Simulation summary

LaRhGa3 in Fmm2 by PET-OMAD-S (machine-learned potential) => volume 19.2 Å³/atom
Zr2InN in R3m by HSE => density of states within about 0.2 eV of the Fermi level 0.344 states/eV per atom, mean Fermi velocity 5.108 10⁵ m/s
BaPdO3 in P6_3mc by r²SCAN (remark: without LO-TO splitting) => top optical phonon 605 cm-1
CsK4CuO2Se in P4/mmm, -1.5% uniaxial strain along [001] by HISS => calculated band gap 3.12 eV
YAgO2 in C2/m by B1WC => calculated band gap 3.74 eV
Ga2AlInAs3Sb in Cm by HSEsol+SOC => volume 25.0 Å³/atom
ordered Hf0.5Zr0.5O2 in P-4m2, at 2.5 GPa by PET-MAD-S 1.6 (machine-learned potential) => volume 11.1 Å³/atom
VPb2I6 in C2/m by PBEsol+DMFT => largest lasting moment of a d shell in the paramagnet 3.011 μB, largest instantaneous moment of a d shell 3.091 μB
tungsten diboride in R-3m by HSE12s+SOC => calculated band gap 0.00 eV; vs expt.: WB2 (P63/mmc): band gap 0 eV (metallic, no gap)
iron monoboride in P-6m2, +2.25% biaxial strain in the (11-20) plane, other dimensions held by PET-OMAD-S (machine-learned potential) => lowest optical phonon at the zone centre (negative if imaginary) 513.8 cm⁻¹
Nb2CuCS2 in P3m1, -1.5% biaxial strain in the (11-20) plane by GGA-PBEsol => lowest optical phonon at the zone centre (negative if imaginary) 101.3 cm⁻¹
wurtzite boron phosphide by GGA-PBEsol => mean electronic relative permittivity 9.259; vs expt.: BP (zinc-blende, F-43m): electronic permittivity 8.2
Rb2ZnSe2 in Ibam by DFT-LDA => volume 30.0 Å³/atom
InAl5GaP4Sb3 in Cm by GGA-PBEsol => mean electron mass 0.33 m_e
Ru2W3CN4 in P3m1 by r²SCAN => calculated band gap 0.00 eV
Ta2CrFe in Fm-3m, +3% biaxial strain in the (001) plane by r²SCAN => volume 14.9 Å³/atom
ordered Ga0.25Al0.75N in P-4m2, +1% biaxial strain in the (100) plane by PET-OMat-S (machine-learned potential) => mean lattice thermal conductivity at 300 K 97.15 W/(m K), lattice thermal conductivity across the c axis at 300 K 117.9 W/(m K), lattice thermal conductivity along the c axis at 300 K 55.75 W/(m K), mean lattice thermal conductivity at 300 K with a single isotope of each element 100.5 W/(m K)
Ta3NbAsP3 in Cm by AM05 (remark: doubtful: it includes the strain energy of another functional's geometry) => energy of formation -0.93 eV/atom
Lu2CS in P63/mmc, on the lattice of Sc2CS by GGA-PBEsol => resistivity from phonons at 300 K (in the basal plane) 22.32 μΩ cm, resistivity from phonons at 300 K (along c) 41.74 μΩ cm, electron-phonon coupling constant λ 0.149, electrons' mean free path at 300 K 18.89 nm
AuRhO2 in P6_3/mmc by r²SCAN => lowest optical phonon at the zone centre (negative if imaginary) 44.89 cm⁻¹
Ta4ZrVN6 in P-6 by MACE-MPA-0 (machine-learned potential) => energy of formation -1.03 eV/atom
ordered Sn0.6Si0.3Ge0.1 in R3m, -0.5% uniaxial strain along [11-20] by r²SCAN => energy relative to the unstrained cell 0.120 meV/atom, uniaxial stress, positive in tension -0.335 GPa
Co2NiCu3Sn6 in R-3 by DFT-LDA => density of states within about 0.4 eV of the Fermi level 0.588 states/eV per atom
Sn2MoSiO6 in R3 by rVV10 => calculated band gap 0.00 eV